DFT results

BiO3Ru (No. 160) by SevenNet-l3i5 (machine-learned potential) => mean atomic volume 13.6 A^3/atom
AsCdIZn (No. 160) by PET-OMAD-S (machine-learned potential) => mean atomic volume 30.4 A^3/atom
antiperovskite CFe3Zn by DFT (PBEsol) => mean atomic volume 10.5 A^3/atom
rhombohedral bismuth(III) selenide, +1% (0001) biaxial strain by PBE+D3(BJ) => mean atomic volume 28.4 A^3/atom; vs expt.: unstrained Bi2Se3 (R-3m): volume 28.38 Å³/atom (diffraction)
rock-salt yttrium nitride by MACE-MPA-0 (machine-learned potential) => mean atomic volume 14.8 A^3/atom; vs expt.: volume 14.50 Å³/atom (diffraction)
Zn4ReGa (F-43m) by MACE-MPA-0 (machine-learned potential) => mean atomic volume 13.9 A^3/atom
Ga2Mg2O5 (No. 11) by DFT (PBE) => mean atomic volume 12.3 A^3/atom
2H-copper scandium oxide (No. 194), -1% (0001) biaxial strain by PET-OMat-S (machine-learned potential) => mean atomic volume 12.9 A^3/atom; vs expt.: unstrained CuScO2 (P63/mmc): volume 12.74 Å³/atom (290 K, diffraction)
Al5GaP6 (No. 8), ε_[010] = -2.4%, uniaxial by DFT (PBEsol) => mean atomic volume 20.2 A^3/atom
CdGeH2O4 (No. 6) by DFT (PBEsol) => mean atomic volume 8.9 A^3/atom
InGa3Al2N6 (P-4m2) by MACE-MPA-0 (machine-learned potential) => mean atomic volume 11.9 A^3/atom
OS3Zn4 (No. 215) by DFT (PBE) => mean atomic volume 18.0 A^3/atom
C2NbSi2Sn (No. 156) by DFT (PBEsol) => mean atomic volume 14.6 A^3/atom
ordered Hf0.5Zr0.5N (No. 59) by DFT (PBEsol) => mean atomic volume 11.6 A^3/atom
IGZO (No. 160), ε_[11-20] = +1%, uniaxial by DFT (PBE) => mean atomic volume 12.2 A^3/atom
zinc-blende SiGe (F-43m) by rSCAN => mean atomic volume 21.4 A^3/atom